Compound; Space group; Case; Method; Remark; Result; expt.
MgMn2S4; Fd-3m; -1.5% uniaxial strain along [110]; DFT-LDA; -; "average DOS within approximately ±0.4 eV of the Fermi level 0.659 states/eV per atom; spin polarization near the Fermi level -86.87 %; maximum local spin moment 1.946 Bohr magnetons; strain energy 0.954 meV/atom; stress along the uniaxial loading direction (positive for tension) -1.224 GPa"; -
CdSnMgO3; P4mm; at 4 GPa; DFT-LDA; -; calculated direct band gap 1.385 eV; -
InAl₂N₃; P3m1; +1% uniaxial strain along [11-20]; PET-OMat-S (machine-learned potential); -; volume per atom 12.4 A^3/atom; -
Pb₄S₂SeTe; Pm; -; DFT-LDA; doubtful: it includes the strain energy of another functional's geometry; E_form -0.46 eV atom⁻¹; -
Cd₂SeTe; P4/mmm; -; r²SCAN; -; "average DOS within approximately ±0.2 eV of the Fermi level 0.278 states/eV per atom; average electron speed at the Fermi level 4.106 10⁵ m/s"; -
α-quartz BeF₂; P3₁21; -; GGA-PBEsol; without LO-TO splitting; highest optical phonon frequency at Γ 859 1/cm; -
CSi₃; P-4m2; -; GGA-PBE; -; lowest zone-center optical phonon frequency (negative if imaginary) 189.1 1/cm; -
ZnSiS₃; Cc; +3% uniaxial strain along [001]; GGA-PBEsol; -; "maximum first-shell bond length around sulfur 2.433 Å; ⟨ε⊥⟩ -0.867 %"; -
In2GaAlN4; P3m1; +0.5% biaxial strain in the (0001) plane; DFT-LDA; -; electron band mass 0.10 mₑ; -
LaAsSe₃; P2₁/m; -; PET-MAD-S 1.6 (machine-learned potential); -; volume per atom 25.8 A^3/atom; -
rutile MnF₂; -; -; GGA-PBE; -; "maximum local spin moment 4.377 Bohr magnetons; shear modulus (VRH average) 27.69 GPa; E_VRH 74.98 GPa; νH 0.354; longitudinal wave velocity of the polycrystalline aggregate 5.669 km s⁻¹"; ordered moment = 5.12 μB (for Mn, neutron powder diffraction), shear modulus = 29.99 GPa (rutile, 293 K, Hill average of single-crystal constants, pulse ultrasonic), Poisson's ratio = 0.343 (rutile, 298 K, Hill average from single-crystal elastic constants, resonance), longitudinal speed of sound = 5.738 km/s (rutile, 298 K, isotropic Hill average from single-crystal elastic constants, resonance)
AlInN₂; R-3m; +2.25% uniaxial strain along [0001], other dimensions held; DFT-LDA; -; "lowest zone-center optical phonon frequency (negative if imaginary) 173.8 1/cm; average high-frequency dielectric constant 7.346"; -